At the MACE-MPA-0 (machine-learned potential) level, Co₂Pd (space group P3̄m1, #164) (-2% equibiaxial strain in (0001)) (remark: without LO-TO splitting) shows an ω_max(Γ) of 257 1/cm. At the PBEsol+D3(BJ) level, ordered Cs₀.₅K₀.₅GeCl₃ (space group P4/mmm, #123) (external pressure of 6 GPa) shows a calculated VBM–CBM gap of 0.00 eV. According to SCAN, a sheet of C (carbon) (ε_biax = +0.8% in plane) has an energy relative to the unstrained structure of 4.199 meV per atom and a mean in-plane 2D stress (positive = tensile) of 3.338 N/m. At the PET-OMAD-S (machine-learned potential) level, TiMo7 (space group C2/m) (-3% uniaxial strain along [001], other dimensions held) shows an energy relative to the unstrained structure of 15.09 meV per atom and a uniaxial stress (tension positive) of -11.10 GPa. According to PBE, ScTiN₂ (space group Pmmn, #59) (uniaxial strain ∥ [010]: -1%) has a longest Sc–X distance (X = first-shell neighbor) of 2.254 angstrom and a mean ε_trans of 0.192 %. According to PET-MAD-S 1.6 (machine-learned potential), B₂AlP₂As (space group P3m1, #156) (uniaxial strain ∥ [0001]: +2.4%) has a softest optical mode frequency at q = 0 (negative if unstable) of 113.2 1/cm. In the lab, ZrN (cubic, Fm-3m) shows a density of 7.09 g/cm³ (298 K). According to PBE, ZrN (zirconium nitride) (space group P6₃/mmc, #194) has a unit-cell parameter a of 3.193 angstrom, a lattice parameter c of 5.493 angstrom, a D_calc of 7.207 g cm⁻³ and an average nearest-neighbor distance of 2.299 angstrom. In the lab, AgI (P6mm) shows a volume of 34.45 Å³/atom (diffraction). According to CHGNet 0.3.0 (machine-learned potential), AgI (silver iodide) (space group Fm3̄m, #225) has an average volume per atom of 29.4 Å^3/atom. According to PBE, NbTa₅IrPt (space group Pmm2, #25) ((100)-plane biaxial strain: +2%, cell clamped out of plane) has a calculated VBM–CBM gap of 0.00 eV. Experimentally, Al2O3 (R-3c) has a band gap of 8.8 eV. At the HSE06@PBE level, Al₂O₃ (alumina) (space group R3m, #160) shows a calculated VBM–CBM gap of 5.76 eV. At the TPSS level, BaSrFeBiO6 (space group F-43m) (remark: not the ground state) shows a magnetic moment per atom of 0.29 Bohr magnetons per atom. At the PBE level, NdW2Fe10 (space group Immm) shows an E_f of 0.03 eV per atom. At the LDA level, ScYGaN₃ (space group Cm, #8) shows an orientationally averaged effective hole mass (harmonic average) of 0.479 mₑ. According to mBJ, SnGeSi₄O₁₂ (space group C2, #5) ((001)-plane biaxial strain: +2%, cell clamped out of plane) has a calculated E_g (direct) of 5.734 eV. According to LDA, BiAlO₃ (space group R3m, #160) (+0.5% equibiaxial strain in (0001)) has an orientationally averaged effective hole mass (harmonic average) of 1.387 mₑ, an energy relative to the unstrained structure of 0.735 meV per atom and an average in-plane stress (tensile positive) of 2.167 GPa. According to HSE06@PBE, KAlZr₂O₆ (space group Amm2, #38) has a calculated E_g (direct) of 5.130 eV.